DFT results

[PBEsol] LaAlWO6 (lanthanum aluminum tungsten oxide) (P312) (remark: without LO-TO splitting): maximum zone-center phonon frequency (no LO-TO splitting) = 804 cm-1
[BLYP+D3(BJ)] cubic perovskite CsYbCl3 (Pm-3m), +2.4% uniaxial strain along [110] (remark: without LO-TO splitting): maximum zone-center phonon frequency (no LO-TO splitting) = 243 cm-1
[PBEsol] ordered CdS0.2Se0.8 (R3m) (remark: without LO-TO splitting): maximum zone-center phonon frequency (no LO-TO splitting) = 273 cm-1
[HSE06] Fr2CuAgO4 (francium copper silver oxide) (Amm2), +3% [100] uniaxial strain (remark: without LO-TO splitting): maximum zone-center phonon frequency (no LO-TO splitting) = 634 cm-1
[PET-MAD-S 1.6 (machine-learned potential)] Ca6ZrSe8 (calcium zirconium selenide) (Fm-3m), -1.5% biaxial strain parallel to (001) (remark: without LO-TO splitting): maximum zone-center phonon frequency (no LO-TO splitting) = 276 cm-1
[MACE-MPA-0 (machine-learned potential)] ordered Zn0.5Cd0.5O (P4/mmm), +1.2% [001] uniaxial strain (remark: without LO-TO splitting): maximum zone-center phonon frequency (no LO-TO splitting) = 429 cm-1
[r2SCAN] K2Li2SnTe4 (Fmm2), +3.6% biaxial strain in the (001) plane (remark: without LO-TO splitting): maximum zone-center phonon frequency (no LO-TO splitting) = 335 cm-1
[rVV10] HfS3 (hafnium sulfide) (P21/m), +2% [100] uniaxial strain (remark: without LO-TO splitting): maximum zone-center phonon frequency (no LO-TO splitting) = 492 cm-1 [experimental value: unstrained HfS3 (P21/m): highest zone-centre phonon = 525 cm⁻¹ (Bu diatomic S-S stretch, infrared transmission)]
[r2SCAN] InGa2P2Sb (Imm2) (remark: without LO-TO splitting): maximum zone-center phonon frequency (no LO-TO splitting) = 336 cm-1
[HSE06+D3(BJ)] AlGaSnI6 (R3), +1% uniaxial strain along [1-100], other dimensions held (remark: without LO-TO splitting): maximum zone-center phonon frequency (no LO-TO splitting) = 384 cm-1
[MACE-MPA-0 (machine-learned potential)] NiWO4 (P2/c), +1.5% biaxial strain in the (010) plane (remark: not the ground state; without LO-TO splitting): maximum zone-center phonon frequency (no LO-TO splitting) = 822 cm-1 [experimental value: unstrained NiWO4 (wolframite, monoclinic, P2/c): highest zone-centre phonon = 891 cm⁻¹ (powder, Raman)]
[r2SCAN+D3(BJ)] α-CO (P213), pressurized to 1.5 GPa (remark: without LO-TO splitting): maximum zone-center phonon frequency (no LO-TO splitting) = 2195 cm-1 [experimental value: CO (P213) at ambient pressure: highest zone-centre phonon = 2139 cm⁻¹ (Raman scattering)]
[SevenNet-l3i5 (machine-learned potential)] NbVW (I4mm), on the lattice of VCrW (remark: without LO-TO splitting): maximum zone-center phonon frequency (no LO-TO splitting) = 260 cm-1
[HSE06] CaMg5P4 (calcium magnesium phosphide) (P-3m1), +2.4% biaxial (0001) strain at constant perpendicular cell length (remark: without LO-TO splitting): maximum zone-center phonon frequency (no LO-TO splitting) = 348 cm-1
[MACE-MPA-0 (machine-learned potential)] A15 Nb3Ir, -0.5% biaxial strain parallel to (001) (remark: without LO-TO splitting): maximum zone-center phonon frequency (no LO-TO splitting) = 248 cm-1
[PBEsol] Nb-V-Fe compound Nb2V3Fe (R-3m), -3% biaxial strain parallel to (0001) (remark: without LO-TO splitting): maximum zone-center phonon frequency (no LO-TO splitting) = 422 cm-1
[PET-OMat-S (machine-learned potential)] PtSi4C4Sn (P3m1) (remark: without LO-TO splitting): maximum zone-center phonon frequency (no LO-TO splitting) = 873 cm-1
[HSE06] ScIn2GaN4 (Pmm2) (remark: without LO-TO splitting): maximum zone-center phonon frequency (no LO-TO splitting) = 632 cm-1
[r2SCAN] CuNbO3 (C2/m) (remark: without LO-TO splitting): maximum zone-center phonon frequency (no LO-TO splitting) = 884 cm-1
[PBEsol] Au4Al2Sn3BiSb2 (I-42m) (remark: without LO-TO splitting): maximum zone-center phonon frequency (no LO-TO splitting) = 209 cm-1
[HSE06+D3(BJ)] V2Te (vanadium telluride) (P4/nmm) (remark: without LO-TO splitting): maximum zone-center phonon frequency (no LO-TO splitting) = 343 cm-1
[PBEsol] YPd2Ge2 (yttrium palladium germanide) (I4/mmm), +0.5% [100] uniaxial strain (remark: without LO-TO splitting): maximum zone-center phonon frequency (no LO-TO splitting) = 270 cm-1
[LDA] TaIr (P4/mmm), +1.5% uniaxial strain along [100] (remark: without LO-TO splitting): maximum zone-center phonon frequency (no LO-TO splitting) = 184 cm-1
[r2SCAN] NiPtAg2O4 (nickel platinum silver oxide) (P2/m), +1.5% [010] uniaxial strain (remark: without LO-TO splitting): maximum zone-center phonon frequency (no LO-TO splitting) = 677 cm-1
[PBEsol] Cd2MgZn3S6 (P1) (remark: without LO-TO splitting): maximum zone-center phonon frequency (no LO-TO splitting) = 364 cm-1
[PET-MAD-S 1.6 (machine-learned potential)] Fr2YInI6 (francium yttrium indium iodide) (Fm-3m) (remark: without LO-TO splitting): maximum zone-center phonon frequency (no LO-TO splitting) = 149 cm-1
[r2SCAN] ordered YSc0.5In0.5N2 (P4/mmm), -1.5% biaxial strain parallel to (001) (remark: without LO-TO splitting): maximum zone-center phonon frequency (no LO-TO splitting) = 498 cm-1
[PET-OMat-S (machine-learned potential)] wurtzite BN (remark: without LO-TO splitting): maximum zone-center phonon frequency (no LO-TO splitting) = 1113 cm-1 [experimental value: BN (hexagonal, AA' stacking, P63/mmc): highest zone-centre phonon = 1366 cm⁻¹ (Raman spectroscopy)]
[PET-OMAD-S (machine-learned potential)] SrPdCuGe2 (I-4m2) (remark: without LO-TO splitting): maximum zone-center phonon frequency (no LO-TO splitting) = 214 cm-1
[r2SCAN] CdZn2SeTe2 (P2), ε = +2.4% along [010], all other strain components zero (remark: without LO-TO splitting): maximum zone-center phonon frequency (no LO-TO splitting) = 191 cm-1
[r2SCAN] In2AsBi (I-42d) (remark: without LO-TO splitting): maximum zone-center phonon frequency (no LO-TO splitting) = 206 cm-1
[HSE06] Ga2Al2P3As (P3m1), on the lattice of Ga2Al2P3Sb (remark: without LO-TO splitting): maximum zone-center phonon frequency (no LO-TO splitting) = 425 cm-1